Calculated properties

CdPt4Zn3 (I4/mmm) by HLE17 -> density of states within about 0.2 eV of the Fermi level 0.197 states/eV per atom
RuNi6Cu (P4/mmm) by PBEsol+SOC -> density of states within about 0.2 eV of the Fermi level 1.582 states/eV per atom, largest spin moment on one atom 0.301 μB, largest orbital moment on one atom, in size 0.021 μB
Ta3PdNi2 (P4/mmm) by hybrid DFT (HSE06) (remark: doubtful) -> density of states within about 0.2 eV of the Fermi level 0.691 states/eV per atom
Ba3Ag2P4 (C2/m) by optPBE-vdW (remark: doubtful) -> density of states within about 0.2 eV of the Fermi level 0.344 states/eV per atom
ScCr2Ge2 (I4/mmm), -1.5% biaxial strain in the (001) plane by DFT-LDA -> density of states within about 0.2 eV of the Fermi level 0.509 states/eV per atom, largest spin moment on one atom 2.664 μB
Ba2Cu2PSbF2 (P4mm), using the Ba2Cu2AsSbF2 cell parameters by OFR2 -> density of states within about 0.2 eV of the Fermi level 0.358 states/eV per atom
HfNb2P (Cmcm), (001)-plane biaxial strain: +4.5% by DFT (PBEsol) -> density of states within about 0.2 eV of the Fermi level 0.464 states/eV per atom, energy relative to the unstrained cell 59.62 meV/atom, mean in-plane stress, positive in tension 11.88 GPa
iridium monosilicide (Pm-3m) by DFT (PBEsol) -> density of states within about 0.2 eV of the Fermi level 1.157 states/eV per atom, mean Fermi velocity 3.212 10⁵ m/s
GdYIn2Al4 (P4/mmm) by DFT (r2SCAN) -> density of states within about 0.2 eV of the Fermi level 0.379 states/eV per atom, spin polarisation near the Fermi level -10.02 %, shear modulus (Hill average) 56.97 GPa, Young's modulus (Hill average) 135.0 GPa, elastic constant C11 145.3 GPa, elastic constant C12 38.06 GPa
Sc4BSb2 (I4/mmm) by rSCAN -> density of states within about 0.2 eV of the Fermi level 0.668 states/eV per atom
Y4Sb3S (Pmm2) by r2SCAN+rVV10 -> density of states within about 0.2 eV of the Fermi level 0.338 states/eV per atom
CoNi5In2 (I4/mmm) by DFT (PBEsol) -> density of states within about 0.2 eV of the Fermi level 1.093 states/eV per atom, spin polarisation near the Fermi level -68.87 %, shear modulus (Hill average) 72.09 GPa, Young's modulus (Hill average) 190.6 GPa, elastic constant C11 299.7 GPa, elastic constant C12 78.63 GPa
Mo2IrO6 (P-3m1), at 2.5 GPa by SCAN (remark: not the ground state) -> density of states within about 0.2 eV of the Fermi level 0.171 states/eV per atom, spin polarisation near the Fermi level -17.28 %, largest spin moment on one atom 1.769 μB
Ba3Ga4Sn2 (C2/m) by DFT (PBEsol) -> density of states within about 0.2 eV of the Fermi level 0.444 states/eV per atom
Fe2Co4Si3Ge (Pmm2), +1% uniaxial deformation along [001] by DFT (PBEsol) -> density of states within about 0.2 eV of the Fermi level 0.754 states/eV per atom, spin polarisation near the Fermi level -26.54 %, largest spin moment on one atom 1.977 μB, energy relative to the unstrained cell 0.892 meV/atom, uniaxial stress, positive in tension 2.764 GPa
PbZn4Te5 (R-3m) by DFT (PBEsol) (remark: doubtful) -> density of states within about 0.2 eV of the Fermi level 0.307 states/eV per atom
Li2IrBr2Cl4 (P-1), (001)-plane biaxial strain: -1% by rev-vdW-DF2 -> density of states within about 0.2 eV of the Fermi level 0.790 states/eV per atom, energy relative to the unstrained cell 0.988 meV/atom, mean in-plane stress, positive in tension -0.601 GPa
Pd2Ge3 (P63/mmc) by hybrid DFT (HSE06) -> density of states within about 0.2 eV of the Fermi level 0.283 states/eV per atom
Ca3RhCu (P21/m), -0.8% biaxial strain in the (100) plane by DFT (PBEsol) (remark: doubtful) -> density of states within about 0.2 eV of the Fermi level 0.369 states/eV per atom
MnFe3Co3 (Fmm2), +1.2% uniaxial deformation along [010] by DFT (PBEsol) -> density of states within about 0.2 eV of the Fermi level 1.160 states/eV per atom, spin polarisation near the Fermi level -19.45 %, largest spin moment on one atom 2.595 μB, energy relative to the unstrained cell 1.245 meV/atom, uniaxial stress, positive in tension 3.447 GPa
Ta4IrCu3 (Pmmm), +2.25% strain along [010], no Poisson relaxation by hybrid DFT (HSE06) -> density of states within about 0.2 eV of the Fermi level 0.637 states/eV per atom, energy relative to the unstrained cell 5.785 meV/atom, uniaxial stress, positive in tension 5.401 GPa
manganese aluminum boride MAB phase by DFT-LDA -> density of states within about 0.2 eV of the Fermi level 0.625 states/eV per atom, spin polarisation near the Fermi level 13.85 %, largest spin moment on one atom 0.269 μB [experiment: ordered moment 0.71 μB (for Mn, 1.6 K, neutron powder diffraction)]
Mo3Mn2 (P4/mmm) by DFT (r2SCAN) (remark: doubtful) -> density of states within about 0.2 eV of the Fermi level 0.951 states/eV per atom, spin polarisation near the Fermi level 42.03 %, largest spin moment on one atom 2.921 μB
Co2Ag3Al3 (P4/mmm) by SOGGA -> density of states within about 0.2 eV of the Fermi level 0.490 states/eV per atom, spin polarisation near the Fermi level 4.52 %, largest spin moment on one atom 0.514 μB
MnCo2Ga3 (P4/mmm) by MS-B86bl -> density of states within about 0.2 eV of the Fermi level 0.374 states/eV per atom, spin polarisation near the Fermi level -5.72 %, largest spin moment on one atom 2.532 μB
SrCaPt4Sb4 (P4mm), (001)-plane biaxial strain: +4.5% by hybrid DFT (HSE06) (remark: doubtful) -> density of states within about 0.2 eV of the Fermi level 0.429 states/eV per atom
CuSnSb2 (I-42d), at 3 GPa by hybrid DFT (HSE06) -> density of states within about 0.2 eV of the Fermi level 0.437 states/eV per atom
Ta4N5 (I4/m) by LAK -> density of states within about 0.2 eV of the Fermi level 0.160 states/eV per atom
PdAl2 (Fm-3m), -1.5% biaxial strain in the (110) plane by DFT-LDA -> density of states within about 0.2 eV of the Fermi level 0.377 states/eV per atom, mean Fermi velocity 10.56 10⁵ m/s, energy relative to the unstrained cell 4.026 meV/atom, mean in-plane stress, positive in tension -2.739 GPa
Pd8Al (I4/mmm) by DFT (r2SCAN) -> density of states within about 0.2 eV of the Fermi level 1.037 states/eV per atom
Co3NiAl2 (Cm), -0.8% biaxial strain in the (100) plane by DFT (PBEsol) -> density of states within about 0.2 eV of the Fermi level 1.106 states/eV per atom, spin polarisation near the Fermi level -36.23 %, largest spin moment on one atom 0.968 μB, energy relative to the unstrained cell 0.387 meV/atom, mean in-plane stress, positive in tension -0.749 GPa
NbPdNi2Si4 (Pm) by LDA (VWN) -> density of states within about 0.2 eV of the Fermi level 0.358 states/eV per atom